When ZnMoO4 [I-4] (no spin) is calculated with DFT (r2SCAN), the V/N is 24.9 Å³/atom. When ZnMoO4 (P-1) is measured, the volume is 14.27 Å³/atom (diffraction).

We ran hybrid DFT (HSE06) on Mg$_2$SiO$_4$ (magnesium orthosilicate) [I$\bar{4}$2d, tetragonal] and found that its V/N is 11.2 Å³/atom. Experimentally, Mg2SiO4 (Pnma) has a volume of 10.37 Å³/atom (298 K, diffraction).

We ran DFT (r2SCAN) on BeAl3ThO3(BO3)3 [R32] and found that its formation energy is -3.08 eV atom⁻¹.

We ran phonons at Γ and the response to a field (r2SCAN) on GaKSbH [P3m1, trigonal] (temperature: 600, bands: hse06, carriers: electrons, doping: 19) and found that its static dielectric constant used in AMSET is 11.0 and its effective polar optical phonon energy is 26 meV.

We ran hybrid DFT (HSE06) on NbRbOBr$_4$ [C2, monoclinic] and found that its calculated minimum vertical gap between the valence and conduction bands is 2.89 eV.

We ran hybrid DFT (HSE06) on CeHg3Se2F6 [P321] and found that its calculated band gap is 1.70 eV.

When Ba3CaTi4O12 [Amm2] is calculated with DFT (r2SCAN), the calculated density is 5.44 g/cm³, the decomposition energy (negative if stable) is 22 meV per atom and the cohesive energy E$_c$ is 6.45 eV atom⁻¹.

When Na$_3$TeF [P6$_3$/mmc, hexagonal] is calculated with DFT (r2SCAN), the static dielectric constant is 10.6.